Simulation summary

We ran PBEsol+U on wolframite-type manganese molybdate (P2/c, no. 13) (biaxial ε∥ = -1.5%, (001) plane) and found that its magnetic moment is 0.83 μB/atom. When BiGaRh₂Nb₂ (I4̄2d, no. 122) is calculated with HSE06, the elastic constant C13 is 128.8 GPa, the elastic constant C33 is 247.3 GPa, the elastic constant C44 is 74.25 GPa, the Poisson's ratio (Hill average) is 0.322, the longitudinal speed of sound in a polycrystal is 5.155 km/s and the transverse speed of sound in a polycrystal is 2.640 km/s. We ran HSE06 on In₃P₂As (P4̄m2, no. 115) (P4̄m2 ordered phase, 22% dissimilar pairs) and found that its energy relative to the P-4m2 order with 44% unlike pairs is -0.497 meV/atom. When C26H12Br4GaS14 (P21/m) (-0.8% biaxial strain in the (001) plane) is calculated with rVV10, the volume is 15.6 Å³/atom. In the lab, unstrained C26H12Br4GaS14 (P21/m) shows a volume of 16.26 Å³/atom (298 K, diffraction). We ran r2SCAN on Cr₆TiGe₆ (P6/mmm, no. 191) and found that its formation energy is 0.00 eV/atom. We ran LDA on Pb₃AsClBr₂ (P4/mmm, no. 123) (remark: doubtful: it includes the strain energy of another functional's geometry) and found that its formation energy is -0.69 eV/atom. When Cs3RbOI2 (Immm) (-1% biaxial strain in the (001) plane) is calculated with r2SCAN, the energy relative to the unstrained cell is 0.921 meV/atom and the mean in-plane stress, positive in tension is -0.289 GPa. When Pb₃STe₂ (P3̄m1, no. 164) is calculated with r²SCAN+rVV10, the formation energy is -0.56 eV/atom. We ran PET-OMAD-S (machine-learned potential) on Ni₃CuV₄ (Fmm2, no. 42) (biaxial ε∥ = +0.75%, (001) plane) and found that its volume is 11.7 Å³/atom. When Hf2Ta3N4 (P-3m1) is calculated with PET-OMat-S (machine-learned potential), the volume is 12.1 Å³/atom. When CoRuSc₄ (I422, no. 97) (4 GPa) is calculated with LDA, the density of states within about 0.2 eV of the Fermi level is 1.019 states/eV per atom. When Ga₂HgTe₂Se₂ (P1, no. 1) is calculated with rSCAN, the electron effective mass is 0.13 m_e. We ran LDA on AlIrZrBe (P4₂/mmc, no. 131) and found that its density of states within about 0.4 eV of the Fermi level is 0.450 states/eV per atom. When Ta6W5Nb (Immm) is calculated with LDA, the computed band gap is 0.00 eV. When Hf₃Si₃N₈ (C2, no. 5) is calculated with AM05 (remark: doubtful: it includes the strain energy of another functional's geometry), the formation energy is -1.42 eV/atom. We ran r2SCAN on Al₅In₂P₃As₄ (R3m, no. 160) (3 GPa) and found that its electron effective mass is 0.33 m_e.